DFT results

According to HSE, K2PbP4O12 (I-4) has a computed E_g (direct) of 6.82 eV.
At the GGA-PBE level, the F–Si–Si–H surface dimer under −1% strain shows a strain plus steric repulsion energy of 0.13 eV per dimer and an ionisation potential of 5.44 eV.
According to r2SCAN+rVV10, Ta2N2Se (P-3m1) has an E_f of -1.03 eV per atom.
At the HSE (33% exact exchange) with charged-cell correction level, aluminum-doped GeO2 with a dopant concentration of 10^15 cm⁻³, annealed at 1000 °C after growth at 1050 °C, an anion share of 1 and a hydrogen partial pressure of 10^0 bar (remark: hydrogen from H2 or its compound with the anion, whichever gives it the lower chemical potential) shows an acceptor binding energy of 0.692 eV.
At the LDA level, Ba2LaPt2 (P-3m1) shows a D_calc of 7.80 g/cm3 and a D(E_F) of 0.69 per eV per atom.
According to r²SCAN, Ba2HfZrO6 (Fm-3m) has a volume per atom of 14.7 Å^3/atom.
At the r²SCAN level, the (001) surface of YSc4CO4 (I4/m) shows a surface energy γ of 1.03 J m⁻².
According to the learned potential PET-MAD, at its own relaxed structure and not DFT's, PaRe2BC (Cmcm) has a volume V after geometry optimisation with a machine-learned force field of 13.90 Å^3/atom, a MLIP formation energy (MLIP-relaxed structures) of -0.407 eV per atom and an energy relative to competing phases from a machine-learning potential at its own optimized geometries of 142 meV per atom.
At the HSE (33% exact exchange) with PBEsol spin-orbit shift level, CuI with a CuBr content of 40% and lithium doping of 10^18 cm⁻³, for a growth temperature of 350 °C and an anion share of 1 shows an acceptor binding energy of 0.185 eV.
According to r²SCAN, the (010) surface of LiPbF3 (Amm2) has a surface energy γ of 0.44 J m⁻².
At the r2SCAN+rVV10 level, the (211) surface of La2P (Fm-3m) shows a work function φ of 2.76 eV.
At the r²SCAN level, Ru: the Ru(0001) surface with 1 Cu, 1 O and 1 H added, structure 76e4b6 shows an E − E_start of -2.04 eV.
At the r²SCAN level, Na2BaO2 (P-3m1) shows a D_calc of 4.25 g/cm3, an E_hull (compound itself excluded from the hull) of 4 meV per atom and an E_coh of 3.89 eV per atom.
According to r²SCAN, RaNpN2 (R-3m) has a net magnetic moment μ of 0.00 μB per atom.
According to r²SCAN, danburite (CaSi2B2O8) has a volume per atom of 10.5 Å^3/atom. Experimentally, it has a volume of 10.45 Å³/atom (298 K, diffraction).
According to PBEsol, HfO2: monoclinic HfO2 with 3 C, 1 F and 1 H added, and 3 O removed, in charge state +2, structure 40fcfc has an E − E_start of 0.05 eV.